DFT-r2SCAN run on ScCoSn in Pnma, orthorhombic, non-spin-polarized finished: volume = 18 Å³/atom
PBE0 run on LiBF4 in Pmn2_1, orthorhombic finished: volume = 10 Å³/atom; vs expt.: LiBF4 (P3121): volume 12.67 Å³/atom (200 K, diffraction)
DFT-r2SCAN run on Ca3Y4Te9 in R-3m, rhombohedral finished: volume = 35 Å³/atom
DFT-r2SCAN run on Li2PdF4 in I4/mmm, tetragonal finished: volume = 11 Å³/atom
DFT-r2SCAN run on UIrSi in Cmcm, orthorhombic finished: volume = 19 Å³/atom
r²SCAN+rVV10 run on La3BiSe3 in C2, monoclinic finished: volume = 28 Å³/atom
DFT-r2SCAN run on NaYb2F5 in Pbam, orthorhombic finished: volume = 13 Å³/atom
DFT-HSE06 run on AgBiI4 in P2/m, monoclinic finished: volume = 42 Å³/atom
DFT-r2SCAN run on Li2Pd2O3 in P-1 finished: volume = 12 Å³/atom
r²SCAN+U run on MgMn2PdO6 in Cmmm finished: volume = 10 Å³/atom
DFT-r2SCAN run on CaBeSiO4 in P-1, triclinic finished: volume = 11 Å³/atom
DFT-r2SCAN run on BaIr6P2 in P4/mmm, tetragonal finished: volume = 17 Å³/atom
DFT-r2SCAN run on LaNb2O6 in Cmmm, orthorhombic finished: volume = 14 Å³/atom
DFT-r2SCAN run on ZrTaO3F3 in R3 finished: volume = 16 Å³/atom
r²SCAN+rVV10 run on CuPt3O6 in Cmmm, orthorhombic finished: volume = 11 Å³/atom
r²SCAN+rVV10 run on KBiThS4 in Pmc21 finished: volume = 27 Å³/atom
DFT-r2SCAN run on Eu2NH2 in P-3m1 finished: volume = 15 Å³/atom
DFT-r2SCAN run on KCo3CrO8 in Cm, monoclinic finished: volume = 10 Å³/atom
DFT-r2SCAN run on BiGaO3 in R3c, rhombohedral finished: volume = 12 Å³/atom
DFT-r2SCAN run on FeCoP2 in Pmc2_1, orthorhombic finished: volume = 11 Å³/atom
DFT-r2SCAN run on Ruddlesden-Popper Ba2ZrS4 finished: volume = 28 Å³/atom
r²SCAN+rVV10 run on Bi2PtO2 in I4/mmm, tetragonal finished: volume = 17 Å³/atom
DFT-PBE run on Na2B2S5 in Cmcm, orthorhombic finished: volume = 26 Å³/atom; vs expt.: Na2B2S5 (Pnma): volume 21.45 Å³/atom (diffraction)
r²SCAN+rVV10 run on K2Ti6O12S in C2/m, monoclinic finished: volume = 14 Å³/atom